Calculated properties

When FeAgCu2 in I-4m2 is calculated with EAM (force field), the V/N is 13.6 A^3/atom.

When magnesium cadmium telluride (MgCdTe2) in P-4m2 is calculated with DFT (LDA), the second-order elastic constant C13 is 36.59 GPa, the second-order elastic constant C33 is 52.43 GPa, the second-order elastic constant C44 is 18.29 GPa, the Poisson's ratio (Hill) is 0.357, the polycrystalline longitudinal elastic wave velocity vl is 3.503 km s⁻¹ and the aggregate shear-wave velocity VS is 1.653 km s⁻¹.

We ran DFT-HSE06 on the Ta-Mn-Al compound TaMnAl2 in P4/mmm (on the lattice of VMnAl2) and found that its density of states within about 0.2 eV of the Fermi energy is 0.307 states/eV per atom, its near-EF spin polarization is -36.34 % and its largest single-site spin moment (m_max) is 3.515 μ_B.

When zinc copper oxide (ZnCu2O3) in Cmmm is calculated with HISS, the density of states within about 0.2 eV of the Fermi energy is 0.267 states/eV per atom.

We ran CAM-B3LYP on C6H5NO3 in P21/m (at 1 GPa) and found that its computed electronic band gap is 6.72 eV.

When cesium iron selenide (Cs2FeSe2) in Ibam is calculated with DFT-PBEsol, the effective mass of electrons is 1.14 m_0.

We ran mBEEF on hafnium vanadium nitride (Hf3VN) in C2/m and found that its density of states within about 0.2 eV of the Fermi energy is 0.728 states/eV per atom.

We ran DFT (LDA) on barium copper gold arsenide (Ba4CuAuAs2) in P4/mmm (remark: doubtful: it includes the strain energy of another functional's geometry) and found that its formation enthalpy is -0.79 eV atom⁻¹.

When copper germanide (Cu4Ge) in P4/nbm is calculated with DFT-HSE06, the formation enthalpy is 0.14 eV atom⁻¹.

When Ti4C2TeSe in P-6m2 is calculated with DFT-r2SCAN, the mass per unit volume is 6.146 g/cm³, the average nearest-neighbor distance is 2.320 Å, the lattice parameter a is 3.308 Å, the lattice constant c is 12.03 Å and the mean bond length between the Ti site and its 3 nearest neighbours is 2.186 Å.

We ran DFT-r2SCAN on Nb2TaSiGe5 in C2 and found that its formation enthalpy is -0.31 eV atom⁻¹.

When ruthenium iron aluminum carbide (RuFe2AlC) in P4/mmm (spins parallel) is calculated with DFT-r2SCAN, the net magnetization is 0.75 μ_B/atom.

We ran r2SCAN+rVV10 on Pb2CdZnO2S2 in P3m1 and found that its mass per unit volume is 7.062 g/cm³, its average nearest-neighbor distance is 2.233 Å, its lattice parameter a is 3.867 Å, its lattice constant c is 12.49 Å and its mean bond length between the Pb site and its 3 nearest neighbours is 2.408 Å.

We ran DFT-PBEsol on CaBePH in P3m1 and found that its bulk modulus is 75 GPa.

We ran DFT-r2SCAN on MgCePd2P2 in P-3m1 and found that its formation enthalpy is -1.05 eV atom⁻¹.

When Mg2CoSn in P63/mmc is calculated with MS-PBEl (remark: doubtful: it includes the strain energy of another functional's geometry), the formation enthalpy is -0.10 eV atom⁻¹.

We ran GAM on the Pt-Cu compound Pt5Cu3 in Cmmm and found that its V/N is 14.7 A^3/atom.

When the Ir-Ru compound Ir4Ru5 in I4/mmm is calculated with DFT-r2SCAN, the formation enthalpy is 0.05 eV atom⁻¹.

When cesium sodium cadmium antimonide (CsNaCd2Sb2) in P-3m1 (-3% uniaxial strain along [1-100]) is calculated with DFT-r2SCAN, the V/N is 32.6 A^3/atom.

We ran HSE06+D3(BJ) on Hf2ZrS3Se3 in Cm and found that its computed electronic band gap is 1.28 eV.

When molybdenum tungsten oxide (Mo3WO12) in Cm (+1% biaxial strain in the (001) plane) is calculated with SOGGA11 (remark: doubtful), the hole eff. mass (directional harmonic avg.) is 2.044 m_0.

When the Sc-Au-In compound ScAuIn in P-62m is calculated with SevenNet-0 (machine-learned potential), the lowest ω_opt(Γ) (< 0 if imaginary) is 33.07 cm⁻¹.

We ran DFT (LDA) on the Y-Co-Zn compound Y3CoZn2 in P4/mmm and found that its net magnetization is 0.03 μ_B/atom.

Experiment gives N2 (Pa-3) an optical gap of 8.5 eV (film, 6 K, VUV absorption). We ran r2SCAN+D3(BJ) on gamma-N and found that its computed electronic band gap is 7.15 eV.

We ran DFT-r2SCAN on the Ta-Pd-In compound TaPd2In in P4/mmm (on the lattice of ZrPd2In) and found that its second-order elastic constant C13 is 82.71 GPa, its second-order elastic constant C33 is 127.7 GPa, its second-order elastic constant C44 is 23.36 GPa and its Poisson's ratio (Hill) is 0.424.

We ran DFT-PBEsol on Cd6S5Se in P31m and found that its V/N is 25.1 A^3/atom.

When HfTaGe in I4/mmm is calculated with DFT-HSE06, the computed electronic band gap is 0.00 eV.

When RuZn7 in Fm-3m (+1% uniaxial strain along [001]) is calculated with DFT-r2SCAN, the mass per unit volume is 8.404 g/cm³, the average nearest-neighbor distance is 2.680 Å, the minimum first-shell coordination distance d_min of Ru is 2.680 Å, the distance from ruthenium to the furthest atom in its first coordination sphere is 2.698 Å and the average transverse strain is -0.348 %.

We ran mBEEF on KNiGaF6 in P312 (spins parallel) and found that its largest single-site spin moment (m_max) is 1.763 μ_B.

We ran MS-B86bl on zirconium selenide (ZrSe2) in P4/nmm (on the lattice of PuSe2) and found that its density of states within about 0.2 eV of the Fermi energy is 0.477 states/eV per atom.

When antiperovskite Ba3SnO in Pm-3m (+3% biaxial strain in the (001) plane) is calculated with r2SCAN+SOC, the energy relative to the unstrained structure is 14.06 meV per atom and the avg. in-plane stress (+ = tension) is 2.171 GPa.

We ran SevenNet-l3i5 (machine-learned potential) on PdSiTe in Pca21 (+1% biaxial strain in the (100) plane) and found that its V/N is 20.6 A^3/atom.